Simulation summary

[GGA-PBEsol] WCr2B3 [Amm2]: cell volume per atom = 8.9 Å^3/atom
[optB88-vdW] elpasolite Cs2NaInCl6, +1.6% (001) biaxial strain: calculated bandgap = 2.81 eV [observed: unstrained Cs2NaInCl6 (Fm-3m): optical gap = 4.9 eV (powder, UV-vis absorption)]
[GGA-PBEsol] Co7NiSi8 [R3], +1.5% (0001) biaxial strain, out-of-plane dimension fixed: ⟨dNN⟩ = 2.322 angstrom, shortest center-to-vertex distance in the Co coordination polyhedron = 2.311 angstrom, first-shell Co bond distance (max.) = 2.767 angstrom
[LDA (VWN)] PdCo2MnNi4 [P-4m2]: magnetic moment per atom = 1.06 μ_B/atom
[PBE+D3(BJ)] ordered Mg0.5Zn0.5In2O4 [F-43m]: conduction-band effective mass = 0.20 m₀
[GGA-PBE] Sc2InN3 [P-3m1]: conduction-band effective mass = 0.36 m₀
[PBE+D3(BJ)] ordered In0.25Ga0.75Se0.5S0.5 [P3m1], 4.5 GPa: cell volume per atom = 21.9 Å^3/atom
[rVV10] ordered Si0.5Ge0.25Sn0.25 [P3m1], -4.5% (0001) biaxial strain (remark: doubtful: it relaxed to a cell whose proportions differ from the given one's by over 8%): D(E) averaged from about 0.2 eV below to about 0.2 eV above EF = 0.464 states/eV per atom, energy relative to the unstrained structure = 26.03 meV atom⁻¹, average in-plane stress (σxx + σyy)/2 (tensile > 0) = 0.502 GPa
[LDA] CdMnSeTe [Cm], ε_[100] = -1.5%, uniaxial: magnetic moment per atom = 0.00 μ_B/atom
[WC] GeSi3C3Sn [P3m1], 2 GPa: D(E) averaged from about 0.4 eV below to about 0.4 eV above EF = 0.158 states/eV per atom
[LDA] ordered InSe0.5S0.5, two-dimensional (2D) nanosheet (remark: doubtful): ionisation energy = 6.37 eV
[PBE+D3(BJ)] B4N3P [Imm2]: cell volume per atom = 10.4 Å^3/atom
[PBE+U] NaPdVF6 [P31c]: cell volume per atom = 13.3 Å^3/atom
[LDA] ordered GaTe0.5Se0.5 [R3m], -2.4% (0001) biaxial strain: wavenumber of the lowest-lying optical phonon at the Brillouin zone centre (negative if imaginary) = 52.03 1/cm
[LDA (VWN)] TlInS3 [R3m], +2% (0001) biaxial strain: calculated bandgap = 0.00 eV
[r²SCAN] Ag2Se [P212121]: first-shell Ag bond distance (max.) = 3.525 angstrom
[GGA-PBE] Sc5Co3Pt6Al7 [P-6]: largest on-site spin moment = 0.000 μB
[GGA-PBEsol] Ga2ScInO6 [R3], -2% (0001) biaxial strain: calculated min. direct gap = 3.058 eV
[GGA-PBEsol] Ga2AlAs3 [Imm2]: calculated min. direct gap = 0.860 eV
[GGA-PBE] Nb5P6 [P63/mcm], +1.5% biaxial strain in the (0001) plane, other dimensions held: calculated bandgap = 0.00 eV
[LDA (VWN)] FeS [P63mc] (remark: doubtful): D(E) averaged from about 0.2 eV below to about 0.2 eV above EF = 1.046 states/eV per atom, ⟨vF⟩ = 2.667 10⁵ m/s
[rev-vdW-DF2] PbAs2CSe5 [P3m1]: heat of formation = 0.34 eV per atom
[GGA-PBE] ordered Ta0.5Nb0.5N [Imm2], ε_[001] = +1%, uniaxial: a = 2.944 angstrom, b = 5.769 angstrom, cell parameter along the c axis = 5.165 angstrom, density ρ = 11.43 g/cm^3, ⟨dNN⟩ = 2.233 angstrom, shortest center-to-vertex distance in the Nb coordination polyhedron = 2.235 angstrom
[PET-OMat-S (machine-learned potential)] In2PtBi2 [C2/c]: cell volume per atom = 26.5 Å^3/atom
[GGA-PBE] GaNbCGe [P3m1]: density ρ = 5.866 g/cm^3, ⟨dNN⟩ = 2.215 angstrom, a = 3.351 angstrom, cell parameter along the c axis = 14.40 angstrom, mean radius of the first coordination shell around the niobium site = 2.049 angstrom
[PBE+D3(BJ)] ordered AlTe0.5Se0.25S0.25 [P3m1], 1 GPa: a = 3.835 angstrom, cell parameter along the c axis = 16.14 angstrom, density ρ = 3.829 g/cm^3, ⟨dNN⟩ = 2.505 angstrom, shortest center-to-vertex distance in the Te coordination polyhedron = 2.614 angstrom, first-shell Te bond distance (max.) = 2.614 angstrom
[revPBE] NiTiCl6 [R3], -1.5% biaxial strain in the (0001) plane: magnetic moment per atom = 0.25 μ_B/atom
[PET-OMAD-S+D3(BJ) (machine-learned potential)] WGeSi2O8 [Pm]: cell volume per atom = 8.9 Å^3/atom
[GGA-PBEsol] In5AlN6 [Cm]: average In-site bond length (4 nearest neighbors) = 2.151 angstrom
[B3LYP] WSeTe [Pnma]: calculated bandgap = 1.91 eV
[PBE+D3(BJ)] TiSnS4 [P-3m1], with the lattice vectors of ZrSnS4: calculated min. direct gap = 0.441 eV
[PET-OMat-S+D3(BJ) (machine-learned potential)] ordered GaTe0.5Se0.25S0.25 [P3m1]: heat of formation = -0.43 eV per atom